SCAN gives BaSrPb2O6 (Imm2) (remark: doubtful: it includes the strain energy of another functional's geometry) a formation energy from the elements of -1.90 eV atom⁻¹.

DFT-PBEsol gives v_Ti^{0} in titanium(III) nitride (TiN) (P63/mmc, no. 194) (supercell size: 48 atoms, chemical potential limit: N-rich) a formation energy of 1.06 eV.

DFT-PBEsol gives a neutral B interstitial in W2MoN3 (R32) (24-atom cell) an average DOS within approximately ±0.4 eV of the Fermi level of 0.431 states/eV per atom.

DFT-PBE predicts that wolframite indium orthoniobate has a closest atom–atom distance of 1.895 Å.

HSE06@PBE gives CsInF3 (Fm-3m) a calculated E_gap of 3.48 eV.

DFT-PBE gives the (010) surface of TaWO4 (Cmmm) (10.6 Å film) a surface energy per unit area of 1.43 J m⁻².

DFT (LDA) gives N_i^{0} in Mg2SnSiN4 (I-4, no. 82) (32-atom supercell) a calculated largest eigenvalue gap in the neighborhood of the Fermi level of 0.467 eV and a calculated occupied-unoccupied gap of 0.467 eV.

DFT (r2SCAN) gives v_Al^{0} in Cu2GaAlSe4 (I-4, no. 82) (relative to the pure elements, supercell of 40 atoms) a formation energy of 3.42 eV.

DFT (r2SCAN) predicts that SnSi2 (P3m1, no. 156) has a cell parameter a of 4.097 Å and a unit cell dimension c of 20.37 Å.

DFT-PBEsol predicts that InAlO3 (R32, no. 155) has a C44 of 83.00 GPa, a Poisson's ratio (Voigt–Reuss–Hill average) of 0.305, a polycrystalline P-wave velocity of 7.346 km s⁻¹, a transverse wave speed cT in a polycrystalline solid of 3.892 km s⁻¹ and a θD from the mean sound velocity of 589.7 K.

DFT-PBE gives the (100) facet of yttrium orthotantalate (YTaO4) (P21, no. 4) (film thickness 5.2 Å) a surface energy per unit area of 0.96 J m⁻².

DFT-PBE predicts that SnSiO4 (Immm, no. 71) has a formation energy from the elements of -1.96 eV atom⁻¹.

DFT (r2SCAN) predicts that an IrInBi(110) slab (F-43m, no. 216) (film thickness 9.1 Å) has a work function φ of 4.38 eV.

DFT-PBE predicts that Sb substituting for Ge (site 2 of 4) in Ge4Si3C (Pm) (6.25% Sb) has an average DOS within approximately ±0.4 eV of the Fermi level of 0.173 states/eV per atom.

PBE+D3(BJ) predicts that a sheet of hafnium chloronitride (HfNCl) (R-3m, no. 166) (2-layer) has a cleavage energy of 0.30 J m⁻².

PBE+D3(BJ) predicts that v_Ga^{0} (site 1 of 3) in InGa3S4 (P3m1, no. 156) (relative to the pure elements, supercell of 32 atoms) has a formation energy of 2.68 eV.

PET-OMat-S (machine-learned potential) gives GaAl3Sb2As2 (Amm2, no. 38) an incompressibility of 55 GPa.

DFT (r2SCAN) gives a ScCu2N2Cl(11-20) slab (P-6m2, no. 187) (film thickness 7.9 Å) an average DOS within approximately ±0.2 eV of the Fermi level of 0.757 states/eV per atom.

DFT-PBEsol predicts that a L10 iron platinum(110) slab (film thickness 9.5 Å) has a work function φ of 5.04 eV.

PBE+D3(BJ) predicts that a sheet of rhombohedral diantimony triselenide (2-layer) has a cleavage energy of 0.42 J m⁻².

PET-OMAD-S+D3(BJ) (machine-learned potential) predicts that In2Ga3P5 (R3m, no. 160) has an atomic volume of 21.6 A^3/atom.

DFT-PBEsol gives Hf2SnSiO8 (I-4m2, no. 119) a polycrystalline shear modulus in the Voigt-Reuss-Hill approximation of 68.58 GPa, a Hill-averaged Young's modulus of 185.8 GPa, a maximum zone-centre vibrational frequency of the computational cell of 943.0 cm^-1, a Poisson's ratio (Voigt–Reuss–Hill average) of 0.354, a polycrystalline P-wave velocity of 6.411 km s⁻¹ and a transverse wave speed cT in a polycrystalline solid of 3.046 km s⁻¹.

MACE-MPA-0 (machine-learned potential) gives Na4Mg2Se3S (Fmm2, no. 42) an atomic volume of 28.1 A^3/atom.

mBJ predicts that YSc2Al3N6 (P2/m, no. 10) has an average electron effective mass of 0.42 m0.

DFT-PBE gives a TaNbC2(11-20) slab (R-3m, no. 166) (film thickness 6.3 Å) a surface energy per unit area of 3.19 J m⁻².

DFT-PBE predicts that a (001) film of LiAg2 (t_film ≈ 14 Å, surface ∥ parent {0001}_hex, Cd replacing the outermost Ag) has an average DOS within approximately ±0.2 eV of the Fermi level of 0.381 states/eV per atom.

DFT (LDA) gives a B2 ruthenium monoaluminide(110) slab (Pm-3m, no. 221) (film thickness 8.4 Å) an average DOS within approximately ±0.2 eV of the Fermi level of 0.871 states/eV per atom.

DFT-PBEsol gives a face-centered cubic copper(110) slab (film thickness 7.5 Å) an average DOS within approximately ±0.2 eV of the Fermi level of 0.322 states/eV per atom.

DFT (r2SCAN) predicts that Pb_Sn in body-centered tetragonal elemental tin (I4/mmm, no. 139) (dopant: Pb, 3.12%) has a cell parameter a of 4.044 Å, a unit cell dimension c of 3.347 Å, an average of the 10 shortest interatomic distances from the doping site of 3.408 Å and an atomic volume change ΔΩ/Ω0 of 0.911 %.

PBE+D3(BJ) gives v_W^{0} (next to 6 S) in tungsten sulfide selenide (WSeS) (P-6m2, no. 187) (36-atom supercell) a calculated largest eigenvalue gap in the neighborhood of the Fermi level of 0.295 eV and a calculated occupied-unoccupied gap of 0.295 eV. Measurements on WSeS (P3m1) find an optical gap of 1.89 eV (film, 1 layer, 4 K, reflectance contrast and photoluminescence).

DFT-PBE gives Ta4WTiC6 (C2/m) a formation energy from the elements of -0.60 eV atom⁻¹.

DFT-PBEsol gives a CsK(110) slab (P4/mmm, no. 123) (film thickness 12.2 Å) a work function φ of 2.25 eV.